BEEF-vdW run on CuAl [Pm-3m], +1.6% biaxial strain in the (001) plane finished: mean density of states in a window of roughly ±0.2 eV centred on E_F = 0.318 states/eV per atom, average electron speed at the Fermi level = 9.251 10⁵ m/s, mean biaxial stress (tension positive) = -2.554 GPa
GGA-PBEsol run on chalcopyrite In0.5Ga0.5Sb finished: VRH shear modulus G = 25.09 GPa, Young's modulus (Voigt–Reuss–Hill average) = 63.87 GPa, c11 = 70.32 GPa, c12 = 35.40 GPa, c13 = 35.40 GPa, c33 = 68.95 GPa
PET-OMat-S (machine-learned potential) run on Lu2HfIr3Co3In3 [Imm2] (remark: not the ground state) finished: transverse sound velocity v_t of the polycrystalline aggregate = 2.089 km/s, elastic Debye temperature θ_D = 271.6 K
HSE run on In3Ga3As2Sb4 [Pmm2] finished: calculated energy band gap = 0.21 eV
GFN1-xTB (tight binding) run on Pb3CdTe4 [Pmmm] (remark: without LO-TO splitting) finished: top zone-centre optical mode = 155 cm⁻¹
GGA-PBEsol run on Al4PAsSb2 [P-4m2] (remark: doubtful) finished: static dielectric constant κ = 12.6
MACE-MPA-0 (machine-learned potential) run on tetragonal rutile tin dioxide, -1% uniaxial strain along [001] finished: wavenumber of the lowest-lying optical phonon at the Brillouin zone centre (negative if imaginary) = 110.9 cm⁻¹
PET-MAD-S 1.6 (machine-learned potential) run on SrLaCdIn [F-43m] finished: bulk modulus B = 41 GPa
PBEsol+DMFT run on Pd2GeO6 [C2/m] finished: calculated energy band gap = 1.91 eV
GGA-PBEsol run on CsRbAu2Te2Se4 [C2] finished: bulk modulus B = 18 GPa
r²SCAN run on Cu2Ni [Cmcm] finished: electron-phonon coupling constant λ = 0.068, electron mean free path at 300 K = 41.28 nm
GGA-PBEsol run on HfPt5 [Cmmm] finished: bulk modulus B = 261 GPa
LDA run on CaCuO2 [P4/mmm] finished: V/N = 11.0 Å³/atom
WC run on lead hafnate (PbHfO3) [R3m] finished: calculated smallest direct gap = 2.955 eV; vs observed: PbHfO3 (perovskite, Pbam): band gap = 3.4 eV (optical measurement)
PET-OMAD-S (machine-learned potential) run on Zn2HgAsI3 [Pm], +2.4% biaxial strain in the (010) plane finished: wavenumber of the lowest-lying optical phonon at the Brillouin zone centre (negative if imaginary) = 23.87 cm⁻¹
HSE run on Ag2HgBr2I2 [P1] (remark: without LO-TO splitting) finished: top zone-centre optical mode = 141 cm⁻¹